Calculated properties

Formula & Space group & Functional & V/N [Å³ per atom] & expt. \\
\hline
V5Mn4Ru & P4/mmm & r2SCAN & 13 & - \\
Mg$_{2}$Ga$_{2}$TeS$_{4}$ & P-3m1 & r2SCAN+rVV10 & 22 & - \\
double perovskite Sr$_{2}$LuBiO$_{6}$ & - & r2SCAN & 15 & - \\
gadolinium silver telluride GdAgTe$_{2}$ & P-42$_{1}$m & r2SCAN+rVV10 & 30 & - \\
ordered Ta$_{0.5}$Nb$_{0.5}$C & C2/m & r2SCAN & 11 & - \\
La5SiTe4 & I4/m & r2SCAN+rVV10 & 33 & - \\
silver magnesium gallium telluride AgMgGaTe$_{3}$ & Cm & r2SCAN & 32 & - \\
Sr2Ta2O7 & Cmcm & HSE06 & 14 & Sr2Ta2O7 (Cmc21): volume 13.84 Å³/atom (diffraction) \\
Pd5InSe2 & I4/mmm & r2SCAN+rVV10 & 18 & - \\
μ-Mo$_{6}$Co$_{7}$ & - & r2SCAN & 13 & volume 12.90 Å³/atom (diffraction) \\
Ti-W-Tc compound TiWTc$_{2}$ & Fm-3m & r2SCAN & 15 & - \\
Cu$_{2}$MgSiS$_{4}$ & I-42m & r2SCAN+rVV10 & 18 & Cu2MgSiS4 (Pmn21): volume 18.83 Å³/atom (293 K, diffraction) \\
LaNbO$_{3}$(TeO$_{3}$) & P-1 & HSE06 & 15 & volume 14.45 Å³/atom (diffraction) \\
chalcopyrite LiGaTe2 & I-42d & HSE06 & 30 & - \\
magnesium rhodium phosphide MgRhP & P-62m & r2SCAN & 15 & - \\
LBO (LiB$_{3}$O$_{5}$) & - & r2SCANh & 9 & volume 9.02 Å³/atom (148 K, diffraction) \\